According to HSE, FeAl₆Ge₂ in P6̄2m has a density of states within about 0.2 eV of the Fermi level of 0.220 states/eV per atom, a shear modulus (Hill average) of 52.98 GPa, a Young's modulus (Hill average) of 133.9 GPa, an elastic constant C11 of 189.8 GPa, an elastic constant C12 of 75.61 GPa and an elastic constant C13 of 43.49 GPa. According to WC, MoNb₂C in Cmcm (constrained to the MoCr₂C lattice) has a density of states within about 0.2 eV of the Fermi level of 0.441 states/eV per atom. At the LAK level, ordered Sn₀.₅Ge₀.₁₂₅Si₀.₃₇₅ in P3m1 (at 3 gigapascals) shows a density of states within about 0.2 eV of the Fermi level of 0.201 states/eV per atom. At the HSE level, Ti₃V₂C₃N₂ in I4/mmm (constrained to the Hf₃V₂C₃N₂ lattice) shows a density of states within about 0.2 eV of the Fermi level of 0.392 states/eV per atom. According to GGA-PBEsol, LaCr₂Si₂ in I4/mmm (uniaxial strain ∥ [110]: +1.6%) has a density of states within about 0.2 eV of the Fermi level of 0.537 states/eV per atom, a largest spin moment on one atom of 2.275 μB, an energy relative to the unstrained cell of 2.213 meV/atom and a uniaxial stress, positive in tension of 2.518 GPa. According to r²SCAN, Co₂Ga₃ in P3̄m1 has a density of states within about 0.2 eV of the Fermi level of 0.805 states/eV per atom. According to r²SCAN, Heusler InMnAu₂ has a density of states within about 0.2 eV of the Fermi level of 0.362 states/eV per atom, a mean Fermi velocity of 9.790 10⁵ m/s, a spin polarisation near the Fermi level of -30.84 % and a largest spin moment on one atom of 4.183 μB. At the PBEsol+SOC level, PbMoF₆ in I4/m shows a density of states within about 0.2 eV of the Fermi level of 0.889 states/eV per atom, a largest spin moment on one atom of 1.661 μB and a largest orbital moment on one atom, in size of 0.236 μB. According to rev-vdW-DF2, LaIr₂In₂ in I4/mmm has a density of states within about 0.2 eV of the Fermi level of 0.544 states/eV per atom. At the r²SCAN level, Heusler Mn₂VAl in Fm3̄m (remark: doubtful) shows a density of states within about 0.2 eV of the Fermi level of 0.390 states/eV per atom, a mean Fermi velocity of 4.494 10⁵ m/s, a spin polarisation near the Fermi level of 20.62 % and a largest spin moment on one atom of 3.232 μB. When it is measured, the ordered moment is 1.5 μB (for Mn, give or take 0.3, by neutron diffraction). According to AM05, CaPdSn₆ in P4/mmm has a density of states within about 0.2 eV of the Fermi level of 0.502 states/eV per atom. According to LDA, trigonal BaSi₂ in P3̄m1 (uniaxial strain ∥ [11̄00]: -1%) has a density of states within about 0.2 eV of the Fermi level of 0.354 states/eV per atom, a mean Fermi velocity of 6.036 10⁵ m/s, an energy relative to the unstrained cell of 0.684 meV/atom and a uniaxial stress, positive in tension of -0.925 GPa. According to HSE, NpTe in Fm-3m has a density of states within about 0.2 eV of the Fermi level of 1.647 states/eV per atom, a spin polarisation near the Fermi level of 80.57 % and a largest spin moment on one atom of 3.993 μB. At the rSCAN level, CdI2-type ZrTe₂ (uniaxial strain ∥ [11̄00]: +0.8%) shows a density of states within about 0.2 eV of the Fermi level of 0.231 states/eV per atom and a mean Fermi velocity of 3.863 10⁵ m/s. According to r²SCAN-L, IrCo₈ in I4/mmm has a density of states within about 0.2 eV of the Fermi level of 1.108 states/eV per atom, a spin polarisation near the Fermi level of -61.23 % and a largest spin moment on one atom of 1.725 μB. According to r²SCAN, In₆Rh₂Pt in P3̄m1 has a density of states within about 0.2 eV of the Fermi level of 0.482 states/eV per atom.